{"formula": "ThNiGe", "sg": "F-43m", "case": "temperature: 300", "xc": "Boltzmann equation in PET-OMat (on a structure that the potential relaxed and DFT didn't)", "mean lattice thermal conductivity at 300 K by the Boltzmann equation in a learned potential [W/(m K)]": 2.80, "lattice thermal conductivity in its best direction at 300 K by the Boltzmann equation in a learned potential [W/(m K)]": 2.80, "lattice thermal conductivity in its worst direction at 300 K by the Boltzmann equation in a learned potential [W/(m K)]": 2.80, "ratio of the best direction's lattice thermal conductivity to the worst's at 300 K by the Boltzmann equation in a learned potential": 1.00, "mean lattice thermal conductivity with one isotope of each element at 300 K by the Boltzmann equation in a learned potential [W/(m K)]": 2.90, "mean width of the phonons, as a share of their frequency, at 300 K by the Boltzmann equation in a learned potential [%]": 2.8}
{"formula": "LaNi2Sb2", "sg": "P4/nmm", "case": "element: La", "xc": "a learned potential, harmonic, on a structure that the potential relaxed and DFT didn't", "lowest optical phonon at Γ (negative if imaginary) by a learned potential [cm⁻¹]": 23, "highest phonon at Γ without the LO shift by a learned potential [cm⁻¹]": 234, "lowest phonon among the waves that double the cell (negative if imaginary) by a learned potential [cm⁻¹]": -12, "most imaginary phonon (negative, or 0 if there is none) by a learned potential [cm⁻¹]": -12, "top of the phonon spectrum by a learned potential [cm⁻¹]": 240}
{"formula": "ZrIrSb", "sg": "No. 216", "case": "temperature: 300", "xc": "Boltzmann equation in PET-MAD, on a structure that the potential relaxed and DFT didn't", "share of the lattice thermal conductivity that is tunnelling between modes at 300 K by the Boltzmann equation in a learned potential [%]": 0.0, "share of the heat-carrying phonons' scattering that is by four-phonon collisions at 300 K by the Boltzmann equation in a learned potential [%]": 6, "free path beyond which half of the heat is carried at 300 K by the Boltzmann equation in a learned potential [nm]": 40.8}
{"formula": "CsBe2Cl5", "sg": "No. 157", "xc": "r2SCAN+rVV10", "volume [Å³/atom]": 24.0}
{"formula": "Li2HPO4", "sg": "No. 31", "xc": "GGA-PBEsol", "volume [Å³/atom]": 9.9}
{"formula": "columbite CaNb2O6", "xc": "r2SCAN+rVV10", "energy of formation [eV/atom]": -3.17, "measured": "formation enthalpy = -2664 kJ/mol (powder, 298.15 K)"}
{"formula": "SnSe", "sg": "Pmn21", "xc": "r²SCAN", "energy of formation [eV/atom]": -0.44, "measured": "SnSe (Pnma): formation enthalpy = -89.96 kJ/mol"}
{"formula": "LiBF4", "sg": "No. 82", "xc": "r2SCAN+rVV10", "density [g/cm³]": 1.96, "energy above competing phases [meV/atom]": 33, "cohesive energy [eV/atom]": 5.08, "measured": "LiBF4 (P3121): density = 1.967 g/cm³"}
{"formula": "BaTeO3", "sg": "No. 11", "xc": "r²SCAN", "density-of-states mass of the electrons [mₑ]": 4.36, "electron mass in the lightest direction [mₑ]": 1.45, "electron mass in the heaviest direction [mₑ]": 10.58, "electrons' distance to the next band at their edge [eV]": 1.25, "density-of-states mass of the holes [mₑ]": 5.27, "hole mass in the lightest direction [mₑ]": 0.65}
{"formula": "FrGeCl3", "sg": "No. 36", "xc": "r2SCAN+rVV10", "energy of formation [eV/atom]": -1.58}
{"formula": "NaSnP", "sg": "No. 186", "xc": "HSE", "calculated band gap [eV]": 1.04, "measured": "band gap = 0.95 eV (powder, diffuse reflectance)"}
{"formula": "K2PdH2", "sg": "No. 43", "xc": "r²SCAN", "density [g/cm³]": 2.59, "cohesive energy [eV/atom]": 2.37}
{"formula": "Ti2RhB2", "sg": "No. 127", "xc": "r²SCAN", "net moment [μB/atom]": 0.00}
{"formula": "pyrite-type RhSe2", "sg": "Pa-3", "xc": "linear response in PBEsol", "electron-phonon coupling λ": 1.02}
{"formula": "ordered Cd0.5Zn0.5O", "sg": "No. 122", "xc": "HSE", "calculated band gap [eV]": 1.47}
{"formula": "FeTeS", "sg": "P213", "xc": "HSE", "calculated least direct gap [eV]": 1.70}
{"formula": "Ba3ONBr", "sg": "No. 156", "xc": "r2SCAN+rVV10", "net moment [μB/atom]": 0.00}
{"formula": "vacancy-ordered double perovskite Rb2TeCl6", "sg": "Fm-3m", "xc": "r2SCAN+rVV10 with independent particles and HSE06's gap, at long wavelengths", "long-wave birefringence by independent particles": 0.000, "long-wave refractive index by independent particles": 2.00, "measured": "refractive index = 1.867 (powder, at 589 nm, grain immersion in white light)"}
{"formula": "SrGa6Al2", "sg": "No. 123", "xc": "r2SCAN+rVV10", "calculated band gap [eV]": 0.00}
{"formula": "AlGePo", "sg": "No. 166", "xc": "rev-vdW-DF2", "volume [Å³/atom]": 30.1}
{"formula": "LiRhPd2Bi2", "sg": "P3m1", "xc": "GGA-PBE", "density [g/cm³]": 10.90, "energy above competing phases [meV/atom]": 50, "cohesive energy [eV/atom]": 3.59, "states at Fermi level [per eV per atom]": 0.49}
{"formula": "Cs2MgH4", "sg": "No. 12", "xc": "DD-r2SCANH with spin-orbit coupling", "excess of the least direct gap over the band gap by DD-r2SCANH [eV]": 0.10}
{"formula": "NbP2", "sg": "No. 12", "xc": "PBEsol, Reuss's bound at 300 K", "Reuss bulk modulus at 300 K by PBEsol [GPa]": 161}
{"formula": "ScPtSi", "sg": "Pnma", "xc": "r²SCAN", "net moment [μB/atom]": 0.00}